Computed values

* CdSc2Ga4TiO12 (No. 2): r²SCAN volume 11.8 Å³/atom
* K2CdSiO4 (No. 82): r²SCAN volume 15.7 Å³/atom
* NaAlTe2 (No. 122): r2SCAN+rVV10 volume 33.0 Å³/atom
* rubidium perchlorate (No. 180): r2SCAN+rVV10 volume 21.8 Å³/atom [experimental value: RbClO4 (Pnma): volume = 16.82 Å³/atom (diffraction)]
* La6PdGa2 (No. 189): r²SCAN volume 29.7 Å³/atom
* LaAl3C3 (No. 194): r²SCAN volume 13.5 Å³/atom
* Y4Ga2SiSb (No. 63): r²SCAN volume 24.9 Å³/atom
* Cu6Be17Ga (No. 160): r²SCAN volume 8.9 Å³/atom
* chromium diselenide (No. 12): r²SCAN volume 21.9 Å³/atom
* actinium iodide (No. 176): r2SCAN+rVV10 volume 41.8 Å³/atom
* copper indium telluride (No. 122): HSE06 volume 30.6 Å³/atom [experimental value: volume = 29.33 Å³/atom (diffraction)]
* potassium lanthanum fluoride (No. 174): r²SCAN volume 15.5 Å³/atom
* In4Nb7Mo5O24 (Amm2): r²SCAN volume 15.1 Å³/atom
* NiPtCuIn (Pmmm): r²SCAN volume 14.2 Å³/atom
* Ac2Pd6Si (No. 166): r²SCAN volume 19.7 Å³/atom
* LiHg2InTe4 (No. 121): r2SCAN+rVV10 volume 33.7 Å³/atom